| formula | space group | case | theory | result | measured |
|---|---|---|---|---|---|
| LiThNpO6 | Pbcn | - | r²SCAN | density 8.13 g/cm^3; signed distance to the hull of all other phases (positive above) 148 meV atom⁻¹; atomization energy per atom 6.21 eV per atom | - |
| YNbCo | Pnma | - | r²SCAN | net magnetic moment μ 0.0 μ_B/atom | - |
| Mn2Au2Te | Cmcm | - | r2SCAN+rVV10 | E_f -0.3 eV per atom | - |
| Y2Cu2MgS5 | Cmcm | - | r2SCAN+rVV10 | density 4.42 g/cm^3; signed distance to the hull of all other phases (positive above) 40 meV atom⁻¹; atomization energy per atom 5.02 eV per atom | - |
| HgMnS2 | R3m | - | r²SCAN | E_f -0.6 eV per atom | - |
| PdSeO3 | P2_1/m | - | r2SCAN+rVV10 | calculated energy gap 1.4 eV | PdSeO3 (P21/m): optical gap 2.71 eV (nanostructure, 2 layers, UV-vis absorption) |
| BiScO2 | R-3m | - | r2SCAN+rVV10 | volume 16 Å³ per atom | - |
| Mn2Pd | Immm | - | r²SCAN | maximum magnetic moment on an individual atom 3.96 μ_B; magnetization 0.00 T; abs(P(EF)) 0.00 %; energy gain of the FM state over the most stable alternative spin configuration -284 meV per magnetic atom | - |
| Mo3Mn (001) | P4/nmm | - | r²SCAN | vacuum work function 3.8 eV | - |
| Ti4O | Cmce | - | GGA-PBEsol | volume 14 Å³ per atom | - |
| NiBTe3 | P-3m1 | - | r2SCAN+rVV10 | volume 23 Å³ per atom | - |
| Ni2PdCu | P4/mmm | - | r²SCAN | net magnetic moment μ 0.4 μ_B/atom | - |
| Cs4Ca10BrClF22 | Amm2 | no spin | r²SCAN | density 3.62 g/cm^3; atomization energy per atom 5.02 eV per atom | - |
| RuIrTaSe6 | P-1 | - | r2SCAN+rVV10 | volume 22 Å³ per atom | - |
| RuCu3Si3 | P1 | - | r²SCAN | E_f -0.2 eV per atom | - |
| MgMn2MoO6 | Pna2_1 | - | r2SCAN+U | energy gain of the FM state over the most stable alternative spin configuration -19 meV per magnetic atom | - |